First-principles data

HfOsB (Pnma, #62) by PBE => computed electronic band gap 0.0 eV
LiRuF$_{6}$ (R$\bar{3}$, #148) by r²SCAN => computed electronic band gap 2.0 eV
Ca$_{2}$NBr (R$\bar{3}$m, #166) by HSE06 => computed electronic band gap 3.6 eV
CsNaMoO$_{4}$ (Cc, #9) by r2SCANh => computed electronic band gap 6.1 eV
Hf5Au3B (P63/mcm) by r2SCAN+rVV10 => computed electronic band gap 0.0 eV
Rb2SbBrCl4 (P1) by DD-RSH-CAM with spin-orbit coupling => computed electronic band gap 5.5 eV
B2 RbI by HSE06 => computed electronic band gap 4.6 eV [observed: RbI (rocksalt, Fm-3m): band gap = 6.1 eV]
Li$_{4}$PdBr$_{2}$ (R$\bar{3}$m, #166) by HSE06 => computed electronic band gap 1.0 eV
KBaMg3As3 (P4/nmm) by HSE06 => computed electronic band gap 1.4 eV
KV$_{2}$F$_{5}$ (Imm2, #44) by r2SCAN+U => computed electronic band gap 0.9 eV
Cs3NiO2(O2)2 (P-1) by r2SCAN+U => computed electronic band gap 0.7 eV
Nb$_{2}$I$_{5}$Br$_{3}$ (P1, #1) by r2SCAN+rVV10 => computed electronic band gap 0.8 eV
RaAlSiH (P6$_{3}$mc, #186) by r2SCANh => computed electronic band gap 0.8 eV
AgTeI (P4$_{1}$22, #91) by HSE06 => computed electronic band gap 1.4 eV
Lu$_{2}$Mo$_{3}$O$_{12}$ (C2/c, #15) by DD-r2SCANH with spin-orbit coupling => computed electronic band gap 5.4 eV
Na$_{2}$FeSe$_{2}$ (Ibam, #72) by r²SCAN => computed electronic band gap 1.3 eV
Sr2Be3O5 (P-6), no spin by r²SCAN => computed electronic band gap 3.5 eV
Li$_{3}$P$_{7}$ (R3c, #161) by HSE06 => computed electronic band gap 3.1 eV
t-Na$_{3}$SbS$_{4}$ by PBE => computed electronic band gap 1.9 eV
orthorhombic LaGaO$_{3}$ (Pnma, #62) by PBE => computed electronic band gap 3.3 eV [observed: band gap = 4.4 eV (orthorhombic perovskite)]
Ba$_{2}$Be$_{4}$Al$_{2}$O$_{9}$ (P3, #143) by r²SCAN => computed electronic band gap 4.8 eV
BaZnOS (Cmcm, #63), start: r²SCAN by GW (G₀W₀@r2SCAN) => computed electronic band gap 3.8 eV [observed: optical gap = 3.9 eV (give or take 0.3, at an unstated temperature, by diffuse-reflectance spectroscopy)]
Na3Bi2(PO4)3 (P63/m) by r²SCAN => computed electronic band gap 4.0 eV
NbPtIn (F$\bar{4}$3m, #216) by HSE06 => computed electronic band gap 1.0 eV